{"formula": "ScLuAl2O6", "sg": "P-3m1", "xc": "AM05", "remark": "doubtful: it includes the strain energy of another functional's geometry", "heat of formation [eV per atom]": -3.34}
{"formula": "Ti₃HfO₈", "sg": "Cm, no. 8", "case": "-0.75% (001) biaxial strain", "xc": "GGA-PBE", "theoretical minimum vertical band gap [eV]": 2.735}
{"formula": "ZrSiO₄", "sg": "Cmmm, no. 65", "xc": "r2SCAN+D3(BJ)", "heat of formation [eV per atom]": -3.12, "experiment": "ZrSiO4 (I41/amd): formation enthalpy -2024 kJ/mol (298 K, NIST-JANAF thermochemical tables)"}
{"formula": "Sn₃GeS₈", "case": "nanosheet, uniaxial ε = +1% along the shortest lattice translation", "xc": "r²SCAN", "ΔE vs. the undeformed cell [meV per atom]": 0.833, "2D uniaxial stress σ (positive in tension) [N/m]": 0.740}